1. TaMoPt2Se8 [No. 187], +1.6% axial strain along [1-100] at fixed cross-section: rev-vdW-DF2 calculated band gap Eg 0.00 eV
2. Pb2BiNbO6 [No. 38], -1% equibiaxial strain in (010): mBJ directional harmonic mean hole mass ⟨1/mh*⟩⁻¹ 0.733 m_0
3. CaMg2Bi2 [No. 164]: DFT (PBE) cell volume per atom 30.7 A^3/atom; vs expt.: volume = 29.57 Å³/atom (173 K, diffraction)
4. Ti2N2O [No. 36]: DFT (PBEsol) longest O–neighbour distance in the first coordination sphere 1.810 Å
5. GaAlNP [Pm]: PET-OMat-S (machine-learned potential) (remark: without LO-TO splitting) highest Γ-point phonon frequency 649 1/cm
6. In2SbBi [No. 99], at 1.5 GPa: PBE+D3(BJ) (remark: doubtful) mean Fermi velocity ⟨vF⟩ 6.706 10⁵ m/s
7. Ru4Mn3 [No. 146], at 10 GPa: CHGNet 0.3.0 (machine-learned potential) cell volume per atom 12.3 A^3/atom
8. NbMoSe4 [No. 8]: DFT-LDA (remark: doubtful: it includes the strain energy of another functional's geometry) ΔEf -0.79 eV per atom
9. PtSe2, sheet, +1% uniaxial strain in its plane, at right angles to a shortest lattice vector: DFT (PBEsol) VBM depth below vacuum 5.71 eV
10. MnS2 [No. 205], uniaxial strain ε = -1.5% along [111]: DFT (PBEsol) magnetic moment per atom 0.33 μB per atom
11. Li2LuInO4 [No. 119]: DFT (PBE) ΔEf -2.38 eV per atom
12. AlB2 [P6/mmm], +0.75% biaxial strain in the (10-10) plane: WC (remark: without LO-TO splitting) highest Γ-point phonon frequency 999 1/cm; vs expt.: unstrained AlB2 (hexagonal AlB2-type, P6/mmm): highest zone-centre phonon = 980 cm⁻¹ (Raman scattering)